Calculated properties

Compound  Space group  Case  experiment  Theory  Remark  Result
cubic gallium(III) arsenide(110) surface  -  18.4 Å film  bulk GaAs (F-43m): band gap 1.42 eV (298 K, direct)  HSE06@PBE  -  calculated band gap 1.47 eV
SnBi(100) surface  No. 119  15.5 Å film  -  DFT (LDA)  -  density of states within about 0.2 eV of the Fermi level 0.497 states/eV per atom
Sc2AlInO6  Cm  -  -  MACE-MPA-0 (machine-learned potential)  -  bulk modulus 79 GPa
Nb₂As₃P  No. 8  -  -  r²SCAN+D3(BJ)  -  formation energy -0.67 eV per atom
HfTiO4  P21  -  HfTiO4 (orthorhombic alpha-PbO2 type, disordered, Pbcn): formation enthalpy -2034 kJ/mol, or -3.513 eV/atom (powder, 298 K, oxide-melt solution calorimetry with tabulated oxide enthalpies)  DFT (PBE)  doubtful: it includes the strain energy of another functional's geometry  formation energy -3.25 eV per atom
InGa₃As₂Sb₂(112̄0) surface  No. 156  10.7 Å film  -  hybrid DFT (HSE06)  -  calculated smallest direct gap 1.182 eV
BaSrCl₄(101) surface  No. 123  12.3 Å film  -  DFT (PBEsol)  -  surface energy 0.19 J/m²
SnBiSbTe4  C2/m  sheet, 1 layer  -  rev-vdW-DF2  -  formation energy -0.16 eV per atom